Calculated properties

YFeIrSi₂ [I4̄m2, #119], ε_biax = +1% in the (001) plane by DFT-r2SCAN → density of states within about 0.2 eV of the Fermi level 0.393 states/eV per atom, energy relative to the unstrained cell 3.289 meV/atom, mean in-plane stress, positive in tension 3.378 GPa
C₁₀H₄Cl₂N₂S [P1̄, #2], at 3 gigapascals by HSE06+D3 → theoretical smallest direct gap 2.019 eV
LaAuAg [I4mm, #107], keeping the HfAuAg lattice by DFT-PBEsol → mean distance to the nearest neighbour 2.804 Å, mean distance from the La site to its 10 nearest neighbours 2.900 Å
La₂AlLuO₆ [Pm, #6], -1% [001] uniaxial strain by DFT-PBEsol → longest distance from O to its first shell of neighbours 2.456 Å, mean transverse strain 0.281 %
V₅Pd [P4/mmm, #123] by WC → density of states within about 0.2 eV of the Fermi level 1.122 states/eV per atom
Hf3Pb [Pm-3n] by PET-OMat-S (machine-learned potential) → bulk modulus 96 GPa
Ti2V3Cu [R-3m] by DFT-r2SCAN → elastic constant C33 304.6 GPa, elastic constant C44 78.00 GPa, Poisson's ratio (Hill average) 0.307, longitudinal speed of sound in a polycrystal 6.529 km/s, transverse speed of sound in a polycrystal 3.445 km/s, elastic Debye temperature 472.0 K
HgZn₃S₄ [P3m1, #156], ε_biax = +1% in the (0001) plane by CHGNet 0.3.0 (machine-learned potential) → energy relative to the unstrained cell 1.203 meV/atom, mean in-plane stress, positive in tension 0.882 GPa
SrLa₂S₂F₄ [I4/mmm, #139] by SevenNet-0+D3(BJ) (machine-learned potential) → lowest optical phonon at the zone centre (negative if imaginary) 66.12 cm⁻¹
BaBiN₃ [Pm3̄m, #221] by MACE-MPA-0 (machine-learned potential) (remark: without LO-TO splitting) → highest zone-center phonon 449 cm-1
SrRuAs [P4/nmm, #129] by rVV10 → lowest optical phonon at the zone centre (negative if imaginary) 86.82 cm⁻¹
In₄GaN₅ [I4̄, #82], under biaxial strain of +2.4% in the (001) plane, other dimensions fixed by DFT-r2SCAN → mean distance to the nearest neighbour 2.090 Å, shortest distance from N to its first shell of neighbours 1.998 Å, longest distance from N to its first shell of neighbours 2.203 Å
Fe₂PdPtTe₈ [C2/m, #12] by DFT (LDA) → density of states within about 0.4 eV of the Fermi level 0.751 states/eV per atom, spin polarisation near the Fermi level -28.24 %, largest spin moment on one atom 0.668 μB
SrCu₃O₄ [Pm3̄n, #223] by DFT-r2SCAN → formation energy -1.29 eV/atom
Co₃Pd [P6̄m2, #187], ISPIN = 1 by DFT-r2SCAN → density of states within about 0.2 eV of the Fermi level 3.021 states/eV per atom, mean Fermi velocity 1.631 10⁵ m/s
indium oxide [C2/m, #12], keeping the Sc₂O₃ lattice by DFT-r2SCAN → electron effective mass 0.20 m_e [experiment: unstrained In2O3 (Ia-3): electron mass 0.3 m_e (crystalline)]
MgZnSe₂ [R3m, #160], ε_biax = +0.8% in the (101̄0) plane by GW (G0W0 from PBEsol) → theoretical smallest direct gap 2.615 eV
manganese tetraboride [Pnnm, #58], -1.5% [001] uniaxial strain by MACE-MPA-0 (machine-learned potential) → volume 7.2 Å³/atom [experiment: unstrained MnB4 (C2/m): volume 7.33 Å³/atom (diffraction)]
Sn₂S₃Se [P1̄, #2], ε_biax = -2.4% in the (001) plane by TM → theoretical smallest direct gap 0.833 eV
MgLa₂FeO₆ [C2/m, #12] by PET-OMat-S (machine-learned potential) → bulk modulus 115 GPa
Mg₅Ag₃ [Cmmm, #65] by optPBE-vdW → theoretical band gap 0.00 eV
TiWCo9Cu [R3m], +0.75% uniaxial strain along [1-100] by DFT-PBEsol → theoretical band gap 0.00 eV
C₁₈H₂₄N₂O₄ [P1̄, #2] by r2SCAN+D3(BJ) → volume 8.5 Å³/atom [experiment: volume 9.02 Å³/atom (93 K, diffraction)]
HgPbSSe [P2/m, #10] by DFT (LDA) → theoretical smallest direct gap 1.311 eV